DFT results

Crystal & Space group & System & Method & Remark & Result & measured \\
\hline
HfZrTi2S8 & P3m1 & neutral H_i, 36-atom host supercell, chemical potentials taken from the elemental phases & PBE & doubtful: it includes the strain energy of another functional's geometry & formation energy 0.18 eV & - \\
1T-LiTiS2 & P-3m1 & neutral S vacancy, 36-atom cell, from the pure elements & PET-MAD-S 1.6 (machine-learned potential) & - & formation energy 3.48 eV & - \\
YScCu2 & P4/mmm & - & LDA & - & calculated energy band gap 0.00 eV & - \\
In3GaP4(010) slab & Cm & 10.2 Å thin film & HSE06@PBE & - & calculated Eg^dir 2.035 eV & In0.75Ga0.25P (P63mc): band gap = 1.6 eV (nanostructure, 10 K, photoluminescence assigned to band-to-band emission) \\
Mg3ZnS4(110) slab & P4/mmm & 5.1 Å thin film & LDA & - & surface energy σ 0.48 J/m² & - \\
TiSiC2 & P3m1 & Al substituting for Si (site 1 of 2), 1 in 8 & LDA & doubtful: the moment doesn't fit the electron count, so bands are partly filled on this k-mesh & net spin magnetic moment per cell 0.602 μ_B; largest on-site spin moment 0.082 μ_B & - \\
Hg2In & I4/mmm & - & PET-OMat-S (machine-learned potential) & - & softest optical mode frequency at q = 0 (negative if unstable) 46.46 cm⁻¹ & - \\
B20 ruthenium monosilicide & - & Ge_Si, on 1 of 16 sublattice sites & LDA & doubtful: it includes the strain energy of another functional's geometry & substitution energy 0.80 eV & - \\
GaAlP2(11-20) slab & P3m1 & 11.5 Å thin film & SCAN & - & CBM depth below vacuum 4.00 eV & - \\
CrNb3S6 & P6322 & neutral Cr-on-Nb antisite (site 2 of 2), 40-atom cell, from the pure elements & AM05 & doubtful: it includes the strain energy of another functional's geometry & formation energy 2.11 eV & - \\
Ca2AgSi(010) slab & Amm2 & 5.9 Å thin film & PBE & - & calculated energy band gap 0.00 eV & - \\
Hf2Se3Te & Cm & sheet, 2 layers & PBE+D3(BJ) & - & cleavage energy 0.45 J/m² & - \\
1T-platinum(IV) selenide & - & - & r²SCAN & - & density of electronic states g(E) within roughly 0.2 eV on either side of the Fermi level 0.182 states/eV per atom & - \\
Li2AgSn & Fm-3m & (110) surface, 8.9 Å film & MACE-MPA-0 (machine-learned potential) & - & surface energy σ 0.54 J/m² & - \\
Hg3Zn2CdS3Se3(10-10) slab & P31m & 12.4 Å thin film & r2SCAN+rVV10 & - & CBM depth below vacuum 4.64 eV & - \\
lithium bismuthate(11-20) slab & R-3c & 10.8 Å thin film & LDA & - & valence band maximum below the vacuum level 7.52 eV & - \\